Simulation summary

| Formula | Space group | Case | Theory | Result | experiment |
|---|---|---|---|---|---|
| Ca2NbN3 | Cmc2_1 | - | LDA | theoretical largest spacing between adjacent energy levels near the Fermi level 2.675 eV; theoretical energy gap between occupied and unoccupied states 2.675 eV | - |
| ordered Cd0.6Zn0.4S0.4Se0.6 | R3m | Te_S (next to 3 Cd and 1 Zn), 12.5% Te | TASK | theoretical largest spacing between adjacent energy levels near the Fermi level 2.081 eV; theoretical energy gap between occupied and unoccupied states 2.081 eV | - |
| K3AuSn4 | Pmmn | V_Au^0, 32-atom cell | HSE06 | theoretical largest spacing between adjacent energy levels near the Fermi level 0.319 eV; theoretical energy gap between occupied and unoccupied states 0.000 eV | - |
| LaHBr2 | P6_3/mmc | O_i^0, 32-atom cell | HSE06+D3(BJ) | theoretical largest spacing between adjacent energy levels near the Fermi level 4.915 eV; theoretical energy gap between occupied and unoccupied states 4.915 eV | - |
| MnS2O6F2 | P-3 | V_O^0, 33-atom cell | HSE06 | theoretical largest spacing between adjacent energy levels near the Fermi level 5.952 eV; theoretical energy gap between occupied and unoccupied states 5.952 eV; total magnetization of the cell 15 μB; largest local magnetic moment (spin contribution) 4.631 μB | - |
| La2Y3LuO9 | P3m1 | V_Y^0 (site 3 of 3), 45-atom cell | r2SCAN | theoretical largest spacing between adjacent energy levels near the Fermi level 4.406 eV; theoretical energy gap between occupied and unoccupied states 0.000 eV | - |
| antifluorite Li2O | - | - | CAM-B3LYP | theoretical largest spacing between adjacent energy levels near the Fermi level 10.02 eV; theoretical energy gap between occupied and unoccupied states 10.02 eV | band gap 8.0 eV |
| GaAl5P5As | Pm | Si substituting for P (site 1 of 5), 1 in 10 | SOGGA11 | theoretical largest spacing between adjacent energy levels near the Fermi level 0.524 eV; theoretical energy gap between occupied and unoccupied states 0.000 eV | - |
| ordered AgTe0.5S0.5 | Pc | V_Ag^0 (next to 3 Ag, 2 S and 1 Te), 32-atom cell | HSE06 | theoretical largest spacing between adjacent energy levels near the Fermi level 0.880 eV; theoretical energy gap between occupied and unoccupied states 0.000 eV | - |
| TiO2-II | - | Cu_Ti, 25% Cu | r2SCAN | theoretical largest spacing between adjacent energy levels near the Fermi level 1.812 eV; theoretical energy gap between occupied and unoccupied states 0.000 eV | TiO2 (Pbcn): band gap 3.18 eV (powder, nanostructure, valence-loss EELS and UV-VIS diffuse reflectance) |
| Ra2ZrSnO6 | Fm-3m | Ra_Zr^0, 40-atom cell | HSE12 | theoretical largest spacing between adjacent energy levels near the Fermi level 4.228 eV; total magnetization of the cell 2 μB; largest local magnetic moment (spin contribution) 0.431 μB | - |
| ordered Ga0.125Al0.875N | Fmm2 | V_Al^0 (site 3 of 4), 48-atom cell | HSE06 | theoretical largest spacing between adjacent energy levels near the Fermi level 3.167 eV; theoretical energy gap between occupied and unoccupied states 0.000 eV | - |